First-principles data

Task: estimate the PET-OMat-S (machine-learned potential) result for LaIrGa$_2$ (Cmcm, orthorhombic).
Answer: atomic volume 21 Å3/atom

Q: What does DFT-HSE06 give for MoWN4 (P-6m2) (+1% biaxial strain in the (11-20) plane)?
A: The atomic volume is 9 Å3/atom.

Task: estimate the DFT-r2SCAN result for InB4N3P2 (R3m).
Answer: atomic volume 10 Å3/atom

Q: What does PET-OMAD-S (machine-learned potential) give for SrLaCuS$_3$ (Cmcm, orthorhombic) (-1.6% uniaxial strain parallel to [010])?
A: The atomic volume is 23 Å3/atom.

Q: What does MACE-MPA-0 (machine-learned potential) give for LiGaO2 (P63/mmc)?
A: The atomic volume is 11 Å3/atom.
As measured, LiGaO2 (Pna21) has a volume of 10.75 Å³/atom (diffraction).

Q: What does HSEsol give for Ca$_2$MgAg$_4$Ga$_3$ (P-4m2, tetragonal)?
A: The atomic volume is 21 Å3/atom.

Task: estimate the DFT-r2SCAN result for BaSr2CaS4 (Cmmm) (-1% biaxial strain in the (001) plane).
Answer: atomic volume 27 Å3/atom

Task: estimate the DFT-PBEsol result for Ir$_3$Si$_4$ (R-3m, rhombohedral).
Answer: atomic volume 15 Å3/atom